DFT results

rMS-RPBEl gives Ge5Si11 (P3m1, No. 156) a computed width of the largest electronic gap close to EF of 0.532 eV and a computed ε(lowest unoccupied) − ε(highest occupied) of 0.532 eV. HSE06 hybrid DFT gives a Zr-on-Zn substitution in ilmenite-type zinc tin trioxide (R-3, No. 148) (1 in 8) a computed width of the largest electronic gap close to EF of 2.187 eV and a computed ε(lowest unoccupied) − ε(highest occupied) of 1.549 eV. As measured, undoped ZnSnO3 (R-3) has an optical gap of 3.7 eV (at an unstated temperature, by optical absorption). HSE06 hybrid DFT predicts that Cu2Mg2Ca3P4 (P-3m1, No. 164) has a computed width of the largest electronic gap close to EF of 0.989 eV and a computed ε(lowest unoccupied) − ε(highest occupied) of 0.989 eV. DFT-LDA predicts that a S-on-O substitution (site 2 of 3) in thortveitite-type scandium digermanate (C2/m, No. 12) (1 in 21) has a computed width of the largest electronic gap close to EF of 3.517 eV and a computed ε(lowest unoccupied) − ε(highest occupied) of 3.517 eV. HISS predicts that a Mo-on-Cu substitution in delafossite CuLaO2 (1 in 8) has a computed width of the largest electronic gap close to EF of 2.106 eV, a computed ε(lowest unoccupied) − ε(highest occupied) of 2.106 eV and a total magnetic moment per cell of 5 μ_B. r2SCAN50 predicts that a Sn-on-As substitution in Cu3K2RbAs2 (R-3m, No. 166) (1 in 8) (remark: doubtful) has a computed width of the largest electronic gap close to EF of 2.638 eV and a computed ε(lowest unoccupied) − ε(highest occupied) of 2.638 eV. r2SCAN+D4 predicts that an I-on-Br substitution in BiSr4Te2Br (I4/mmm, No. 139) (1 in 4) has a computed width of the largest electronic gap close to EF of 1.318 eV and a computed ε(lowest unoccupied) − ε(highest occupied) of 1.318 eV. SCAN+rVV10 gives TiN3Cl3 (P-1, No. 2) a computed width of the largest electronic gap close to EF of 2.622 eV and a computed ε(lowest unoccupied) − ε(highest occupied) of 2.622 eV. HSE06 hybrid DFT predicts that tetragonal strontium titanium trioxide has a computed width of the largest electronic gap close to EF of 3.350 eV and a computed ε(lowest unoccupied) − ε(highest occupied) of 3.350 eV. Measurements on SrTiO3 (I4/mcm) find a band gap of 3.26 eV (perovskite, single crystal, 3 K, optical absorption). r2SCANh gives PbIn2CaBr6 (R3, No. 146) a computed width of the largest electronic gap close to EF of 3.897 eV and a computed ε(lowest unoccupied) − ε(highest occupied) of 3.897 eV. HSE06 hybrid DFT predicts that neutral Ar at an interstitial site in Zr2CuNaF11 (P-1, No. 2) (30-atom cell) (remark: doubtful) has a computed width of the largest electronic gap close to EF of 5.017 eV. HSE06 hybrid DFT gives a neutral Ge-on-Ga antisite in Ga6Ge5 (R-3c, No. 167) (44-atom cell) (remark: doubtful) a computed width of the largest electronic gap close to EF of 0.483 eV. HSE06 hybrid DFT predicts that a Hg-on-Na substitution in TlNaO2 (I41/amd, No. 141) (1 in 8) has a computed width of the largest electronic gap close to EF of 0.836 eV and a computed ε(lowest unoccupied) − ε(highest occupied) of 0.000 eV. TASK predicts that a neutral K vacancy defect in potassium tetrafluoridobromate(III) (I4/mcm, No. 140) (24-atom cell) has a computed width of the largest electronic gap close to EF of 4.524 eV and a computed ε(lowest unoccupied) − ε(highest occupied) of 0.000 eV. MGGAC gives Pd substituting for Sn in rutile SnO2 (P42/mnm) (12.5% Pd) a computed width of the largest electronic gap close to EF of 1.800 eV and a computed ε(lowest unoccupied) − ε(highest occupied) of 1.800 eV. Experiment gives undoped SnO2 (rutile, P42/mnm) a band gap of 3.5 eV. HSE06 hybrid DFT predicts that a Sr-on-K substitution (6-fold site) in ReK3H6 (Fm-3m, No. 225) (1 in 12) (remark: doubtful) has a computed width of the largest electronic gap close to EF of 1.051 eV and a computed ε(lowest unoccupied) − ε(highest occupied) of 1.051 eV. HSE06 hybrid DFT predicts that a neutral Cu interstitial in LaPbSbO6 (P312) (27-atom cell) (remark: doubtful) has a computed width of the largest electronic gap close to EF of 1.304 eV. r2SCANh predicts that Zn2HgCd3Te6 (P3m1, No. 156) has a computed width of the largest electronic gap close to EF of 1.261 eV and a computed ε(lowest unoccupied) − ε(highest occupied) of 1.261 eV. HSE06 hybrid DFT gives a neutral Te-on-Cr antisite in CrCsTe2 (R-3m, No. 166) (28-atom cell) a computed width of the largest electronic gap close to EF of 0.854 eV, a computed ε(lowest unoccupied) − ε(highest occupied) of 0.024 eV, a total magnetic moment per cell of 19 μ_B and a maximum site-projected spin moment of 3.539 μ_B. optPBE-vdW predicts that a Na-on-Sr substitution (site 3 of 3) in strontium metasilicate (P-1, No. 2) (1 in 6) has a computed width of the largest electronic gap close to EF of 4.684 eV and a computed ε(lowest unoccupied) − ε(highest occupied) of 0.000 eV. HSE06 hybrid DFT gives a Ge-on-Al substitution in AlSr2BaO4F (I4/mcm, No. 140) (1 in 4) a computed width of the largest electronic gap close to EF of 3.795 eV, a computed ε(lowest unoccupied) − ε(highest occupied) of 1.123 eV, a total magnetic moment per cell of 1 μ_B and a maximum site-projected spin moment of 0.198 μ_B. DFT-LDA predicts that ZnCaSbH (R-3m, No. 166) has a computed width of the largest electronic gap close to EF of 0.497 eV and a computed ε(lowest unoccupied) − ε(highest occupied) of 0.497 eV. HSE06 hybrid DFT predicts that an Au-on-Cd substitution (site 2 of 3) in Cd7MgO8 (P3m1, No. 156) (1 in 21) has a computed width of the largest electronic gap close to EF of 1.165 eV, a computed ε(lowest unoccupied) − ε(highest occupied) of 1.165 eV, a total magnetic moment per cell of 1 μ_B and a maximum site-projected spin moment of 0.356 μ_B. DFT (PBEsol) gives an As-on-C substitution in aluminium tetraoxycarbide (Cmc21, No. 36) (1 in 6) a computed width of the largest electronic gap close to EF of 3.449 eV and a computed ε(lowest unoccupied) − ε(highest occupied) of 0.000 eV. HSE06 hybrid DFT predicts that a neutral Cd vacancy defect in Zn2HgCdS4 (P-42m, No. 111) (32-atom cell) (remark: doubtful: a hybrid seldom loses a moment, so this one has probably kept a false state from its start) has a computed width of the largest electronic gap close to EF of 1.996 eV, a computed ε(lowest unoccupied) − ε(highest occupied) of 0.000 eV, a total magnetic moment per cell of 0.000 μ_B and a maximum site-projected spin moment of 0.000 μ_B. HSE06 hybrid DFT gives a S-on-P substitution (site 6 of 6) in Ga3In4P6As (Imm2, No. 44) (1 in 12) a computed width of the largest electronic gap close to EF of 1.295 eV and a computed ε(lowest unoccupied) − ε(highest occupied) of 0.000 eV. HSE06 hybrid DFT gives a Cl-on-S substitution (next to 3 Cu and 1 Si) in Cu2SiS3 (Cm, No. 8) (1 in 18) a computed width of the largest electronic gap close to EF of 1.022 eV, a computed ε(lowest unoccupied) − ε(highest occupied) of 1.022 eV, a total magnetic moment per cell of 1 μ_B and a maximum site-projected spin moment of 0.203 μ_B. In experiments on undoped Cu2SiS3 (Cc), the band gap is 2.56 eV (powder). DSH predicts that Se substituting for S (site 4 of 6) in CdS (Cm) (1 in 24) has a computed width of the largest electronic gap close to EF of 2.587 eV and a computed ε(lowest unoccupied) − ε(highest occupied) of 2.587 eV. Measurements on undoped CdS (P63mc) find a band gap of 2.42 eV. HSE06 hybrid DFT predicts that an Al-on-Si substitution (site 1 of 2) in SnSiGe2 (P-4m2, No. 115) (1 in 8) has a computed width of the largest electronic gap close to EF of 0.471 eV and a computed ε(lowest unoccupied) − ε(highest occupied) of 0.000 eV. HSE06 hybrid DFT gives AlGa2In2N5 (Cm, No. 8) a computed width of the largest electronic gap close to EF of 1.957 eV and a computed ε(lowest unoccupied) − ε(highest occupied) of 1.957 eV. rev-vdW-DF2 predicts that Bi2S3O12 (C2/c, No. 15) has a computed width of the largest electronic gap close to EF of 4.458 eV and a computed ε(lowest unoccupied) − ε(highest occupied) of 4.458 eV. HSE06 hybrid DFT predicts that Sc substituting for Ni in ilmenite NiTiO3 (R-3) (12.5% Sc) (remark: not the ground state; doubtful: the run may have ended in a false, metastable or unconverged electronic or spin state) has a computed width of the largest electronic gap close to EF of 3.621 eV and a computed ε(lowest unoccupied) − ε(highest occupied) of 0.000 eV.